DFT (PBE) run on In2GaP3 in P3m1 finished: elastic Debye temperature = 322.2 K
DFT (PBE) run on ZrVSi2 in Pmmm, on the lattice of NbVSi2 finished: density of states within about 0.2 eV of the Fermi level = 0.655 states/eV per atom
DFT-LDA run on Cd2CuMn in P4/mmm finished: magnetic moment = 0.96 μB per atom
DFT (PBE) run on zirconium diselenide, nanosheet finished: mean distance to the nearest neighbour = 2.702 Å, height between the outermost atoms = 3.163 Å, lattice constant a = 3.794 Å, mean distance from the Zr site to its 6 nearest neighbours = 2.702 Å
SevenNet-0 (machine-learned potential) run on CrO6Sr2Ti in Fm-3m finished: elastic constant C11 = -373.3 GPa, elastic constant C12 = 397.4 GPa, elastic constant C44 = 77.44 GPa
DFT (PBE) run on Zr3NbC4 in R-3m, +2.4% uniaxial strain along [1-100] finished: lattice constant c = 32.07 Å, density = 6.755 g/cm³, mean distance to the nearest neighbour = 2.312 Å, shortest distance from C to its first shell of neighbours = 2.274 Å, longest distance from C to its first shell of neighbours = 2.379 Å, mean transverse strain = -0.492 %
HSE06 hybrid DFT run on berlinite aluminum phosphate, at 5 GPa finished: calculated smallest direct gap = 7.852 eV
DFT (PBE) run on CoOPdS in R3m (remark: doubtful) finished: density of states within about 0.2 eV of the Fermi level = 0.368 states/eV per atom
AIREBO (force field) run on C, sheet, -2% uniaxial strain in its plane, at right angles to a shortest lattice vector (remark: without LO-TO splitting) finished: highest zone-center phonon = 1947 cm⁻¹
DFT (PBEsol) run on Y2O2Se in I4/mmm, on the lattice of Sc2O2Se finished: mean distance to the nearest neighbour = 2.307 Å, mean distance from the Y site to its 4 nearest neighbours = 2.127 Å
DFT (PBEsol) run on O8Si3Sn in C2/m (remark: without LO-TO splitting) finished: highest zone-center phonon = 870 cm⁻¹
PET-MAD-S 1.6 (machine-learned potential) run on CaPt10Sr in P6/mmm (remark: without LO-TO splitting) finished: highest zone-center phonon = 253 cm⁻¹
DFT (PBEsol) run on MnZn4 in Im-3m, -1% uniaxial strain along [001] (remark: not the ground state) finished: largest spin moment on one atom = 2.777 μB, energy relative to the unstrained cell = -0.055 meV/atom, uniaxial stress, positive in tension = 0.101 GPa
DFT (PBE) run on MoS2Se2V in P3m1 (remark: doubtful: it includes the strain energy of another functional's geometry) finished: formation energy = -0.81 eV per atom
PET-OMat-S (machine-learned potential) run on NiRuSi3 in I4mm finished: volume = 12.7 Å³ per atom
DFT-LDA run on GeO6Si2 in C222, +2.4% biaxial strain in the (100) plane finished: calculated band gap = 4.31 eV
MS2 run on BeCsF4Na in P6_3 finished: electron effective mass = 0.58 electron masses
DFT (PBE) run on O6Si2Sn in C2, +1% uniaxial strain along [100], other dimensions held finished: energy relative to the unstrained cell = 0.057 meV/atom, uniaxial stress, positive in tension = 0.519 GPa
DFT (PBEsol) run on In2N7Sc5 in I4/mmm, at 3 GPa finished: change in volume = -1.428 %
EAM (force field) run on Al7Co in Cmmm finished: volume = 15.8 Å³ per atom
MACE-MPA-0 (machine-learned potential) run on MgS8Ti4Zn in F-43m finished: bulk modulus = 86 GPa
DFT (PBE) run on LiRhIn2 in Fm-3m finished: volume = 17.4 Å³ per atom
PBE+D3 run on trigonal tellurium finished: elastic constant C44 = 41.56 GPa, Poisson's ratio (Hill average) = 0.223, longitudinal speed of sound in a polycrystal = 3.114 km/s, transverse speed of sound in a polycrystal = 1.859 km/s, elastic Debye temperature = 191.0 K; vs experimental value: C44 30.94 GPa (trigonal, single crystal, 298 K), Poisson's ratio 0.33 (hexagonal), longitudinal speed of sound 2610 m/s, or 2.61 km/s (hexagonal, 293 K), transverse speed of sound 1.41 km/s (polycrystal, 98% dense, ultrasonic pulse-echo), Debye temperature 153 K (trigonal)
DFT (PBEsol) run on Mn2P in P-62m, no spin (remark: doubtful: the average over energy may be far from the value at the Fermi level itself, and can even change the other way) finished: density of states within about 0.2 eV of the Fermi level = 1.110 states/eV per atom
DFT-LDA run on MoS8TaW2 in Pmm2 finished: density of states within about 0.4 eV of the Fermi level = 0.271 states/eV per atom
PW91 run on CuTa3 in Pm-3m (remark: doubtful: it includes the strain energy of another functional's geometry) finished: formation energy = 0.16 eV per atom
DFT (PBEsol) run on LuNbO8ScTa in P2, +3% biaxial strain in the (010) plane (remark: doubtful) finished: electron effective mass = 4.38 electron masses
DFT (PBE) run on CoCuAl2 in P4/mmm, at 5 GPa finished: density of states within about 0.2 eV of the Fermi level = 0.381 states/eV per atom, mean Fermi velocity = 5.539 10⁵ m/s, spin polarisation near the Fermi level = 2.23 %, largest spin moment on one atom = 0.473 μB
PET-MAD-S 1.6+D3(BJ) (machine-learned potential) run on Hf2SnO6 in P-3m1, at 10 GPa finished: lowest optical phonon at the zone centre (negative if imaginary) = 93.61 cm⁻¹
DFT (PBEsol) run on BNbRe in Fmmm finished: formation energy = -0.43 eV per atom
r2SCAN meta-GGA run on Sr2BiNbO6 in P4/mmm finished: density = 6.267 g/cm³, mean distance to the nearest neighbour = 2.228 Å, lattice constant a = 4.242 Å, lattice constant c = 8.439 Å, mean distance from the Bi site to its 6 nearest neighbours = 2.182 Å
MACE-MPA-0+D3(BJ) (machine-learned potential) run on InO3Sc in R3c finished: bulk modulus = 170 GPa